{"compound": "Ca7NbSi4O17F", "space_group": "Pc", "method": "r2SCAN", "atomic volume [Å³/atom]": 13.1, "experimental value": "volume 13.07 Å³/atom (diffraction)"}
{"compound": "In2PtRh", "space_group": "#123", "method": "r2SCAN", "atomic volume [Å³/atom]": 17.1}
{"compound": "C8H21NO3Se", "space_group": "P-1", "method": "r2SCAN+rVV10", "atomic volume [Å³/atom]": 7.9}
{"compound": "AuCa2As2", "space_group": "#12", "method": "r2SCAN", "atomic volume [Å³/atom]": 23.7}
{"compound": "CoV3P4O16", "space_group": "#1", "method": "r2SCAN+U", "atomic volume [Å³/atom]": 11.4}
{"compound": "Fr3RbF4", "space_group": "Cmmm", "method": "r2SCAN", "atomic volume [Å³/atom]": 27.6}
{"compound": "Pd2Ni2TiZrHfAs4", "space_group": "#6", "method": "r2SCAN", "atomic volume [Å³/atom]": 16.6}
{"compound": "Zn2Mg6Sr", "space_group": "#123", "method": "r2SCAN", "atomic volume [Å³/atom]": 23.4}
{"compound": "Y3Pd2Sn4", "space_group": "C2/m", "method": "r2SCAN", "atomic volume [Å³/atom]": 24.0}
{"compound": "NiZnAg2F6", "space_group": "#2", "method": "r2SCAN+U", "atomic volume [Å³/atom]": 12.3}
{"compound": "RaLi4B2N4", "space_group": "#15", "method": "r2SCAN", "atomic volume [Å³/atom]": 11.9}
{"compound": "C5H7N3O3", "space_group": "P21/c", "method": "r2SCAN+rVV10", "atomic volume [Å³/atom]": 9.0, "experimental value": "volume 9.51 Å³/atom (120 K, diffraction)"}
{"compound": "InCuTh", "space_group": "#216", "method": "r2SCAN", "atomic volume [Å³/atom]": 24.6}
{"compound": "EuZn2P2", "space_group": "P-3m1", "method": "r2SCAN", "atomic volume [Å³/atom]": 19.7}
{"compound": "Ca2Rh4InSn3", "space_group": "P-4m2", "method": "r2SCAN", "atomic volume [Å³/atom]": 21.3}
{"compound": "Sn2PtPdNi2", "space_group": "#99", "method": "r2SCAN", "atomic volume [Å³/atom]": 16.0}
{"compound": "Co2O(PO4)", "space_group": "I41/amd", "method": "r2SCAN+U", "atomic volume [Å³/atom]": 10.8}
{"compound": "Mn2CuO6", "space_group": "#162", "method": "r2SCAN+U+rVV10", "atomic volume [Å³/atom]": 10.3}
{"compound": "ScZrIrCu", "space_group": "F-43m", "method": "r2SCAN", "atomic volume [Å³/atom]": 17.2}
{"compound": "Na2AuSb2", "space_group": "C2/m", "method": "r2SCAN+rVV10", "atomic volume [Å³/atom]": 25.8}
{"compound": "Ni2Fe3SbP6O24", "space_group": "#146", "method": "r2SCAN+U", "atomic volume [Å³/atom]": 12.1}
{"compound": "calcium neptunate", "space_group": "#12", "method": "r2SCAN", "atomic volume [Å³/atom]": 12.7}
{"compound": "RbSbBr6", "space_group": "#15", "method": "r2SCAN+rVV10", "atomic volume [Å³/atom]": 32.2}
{"compound": "BeTl3F5", "space_group": "#140", "method": "r2SCAN", "atomic volume [Å³/atom]": 17.1}